Computed values

Within r2SCAN meta-GGA, barium cuprate (BaCuO2) in Cmcm is found to have a magnetic moment per atom of 0.0 Bohr magnetons per atom.
Within r2SCAN meta-GGA, HfNCl in R-3m is found to have an electronic contribution to the dielectric constant from r2SCAN of 4.85.
Within r2SCAN meta-GGA, cristobalite-type phosphorus oxynitride in I2_12_12_1 is found to have a mean atomic volume of 12 Å³/atom.
YCrF6 in Fm-3m was studied in r2SCAN+U, where its maximum local moment m_max equals 2.41 μ_B, its magnetization equals 0.00 T and its min(E_non-FM) − E_FM equals -1 meV per magnetic atom.
Within r2SCAN+rVV10, RuFe2Cl6 in C2/m is found to have a maximum local moment m_max of 3.49 μ_B, a magnetization of 0.00 T and a min(E_non-FM) − E_FM of -1 meV per magnetic atom.
L12 Pd3V was studied in r2SCAN meta-GGA, where its mean atomic volume equals 15 Å³/atom. Measurements on Pd3V (I4/mmm) find a volume of 14.34 Å³/atom (diffraction).
BiClF8 in P2/c was studied in r2SCAN+D4, where its ρ equals 4.21 g/cm3 and its energy above the convex hull of competing phases equals 10 meV/atom.
Within r2SCAN+U, FePdF4 in Cmmm is found to have a magnetic moment per atom of 0.0 Bohr magnetons per atom.
Within r2SCAN meta-GGA, BiTlF4 in P-1 is found to have a magnetic moment per atom of 0.0 Bohr magnetons per atom.
Within r2SCAN meta-GGA, Tl5Pd2F13 in Cmmm is found to have a mean atomic volume of 16 Å³/atom.
Within r2SCAN meta-GGA, SnZrN2 in R3m is found to have a magnetic moment per atom of 0.0 Bohr magnetons per atom.
Within GGA-PBE, MnNiF6 in Fm-3m is found to have a ρ of 3.41 g/cm3, an energy above the convex hull of competing phases of 23 meV/atom and a cohesive energy of 4.04 eV per atom.
LaRbS2 in R-3m was studied in r2SCAN+rVV10, where its formation energy per atom equals -2.2 eV per atom.
NeSrTa2O6 in P4/mmm was studied in DD-r2SCANH with spin-orbit coupling, where its bandgap difference (lowest direct − fundamental, DD-r2SCANH) equals 0.52 eV.
CoWP in Pnma was studied in GGA-PBE, where its magnetic moment per atom equals 0.0 Bohr magnetons per atom.
Within r2SCAN+rVV10, Pt3KCsSe4 in Fdd2 is found to have a mean atomic volume of 27 Å³/atom.
GdSBr in P2_1/c was studied in r2SCAN+D3, where its formation energy per atom equals -2.3 eV per atom.
Cu2SrO3 in Cmmm was studied in r2SCAN+rVV10, where its calculated smallest direct gap equals 1.35 eV.
TiNiSi in P-62m was studied in r2SCAN meta-GGA, where its mean atomic volume equals 13 Å³/atom. Experiment gives TiNiSi (Pnma) a volume of 13.19 Å³/atom (diffraction).
cadmium sulfate (CdSO4) in Cmcm was studied in HSE06 hybrid DFT, where its calculated energy gap equals 5.3 eV.
Within r2SCAN meta-GGA, Hf2ReB6 in P6/mmm is found to have a formation energy per atom of -0.7 eV per atom.
Within r2SCAN meta-GGA, CsPdAgAs2 in P21/m is found to have a K_0 of 22 GPa.
Sm3CSb in Pm-3m was studied in GGA-PBEsol, where its Hubbard-I promotion energy of an f electron into empty conduction states equals 5.3 eV.
Al3Ni4Li3O10 in Pm was studied in r2SCAN+U, where its maximum local moment m_max equals 1.66 μ_B and its magnetization equals 0.00 T.
Within GGA-PBE, VNaCl3 in P6_322 is found to have a magnetic moment per atom of 0.0 Bohr magnetons per atom.
Th6Si2P in I4/mcm was studied in r2SCAN meta-GGA, where its magnetic moment per atom equals 0.0 Bohr magnetons per atom.
cobalt trifluoride (CoF3) in Pbam was studied in r2SCAN+U, where its formation energy per atom equals -2.1 eV per atom. When CoF3 (R-3c) is measured, the formation enthalpy is -790 kJ/mol, or -2.05 eV/atom (298 K).
Within GGA-PBE, Li3Zn2Sn4 in P63/mmc is found to have a mean atomic volume of 22 Å³/atom. Experiment gives Li3Zn2Sn4 (P63/mmc) a volume of 21.82 Å³/atom (293 K, diffraction).
lithium niobite (LiNbO2) (spin-restricted) was studied in r2SCAN meta-GGA, where its mean atomic volume equals 10 Å³/atom. In the lab, LiNbO2 (P63/mmc) shows a volume of 9.66 Å³/atom (diffraction).
IrBaP in P2_13 was studied in HSE06 hybrid DFT, where its calculated energy gap equals 0.0 eV.
Within r2SCAN meta-GGA, Ba2EuNbO6 in C2/m is found to have a calculated energy gap of 0.5 eV.
Within r2SCAN meta-GGA, A15 AuNb3 is found to have a magnetic moment per atom of 0.2 Bohr magnetons per atom.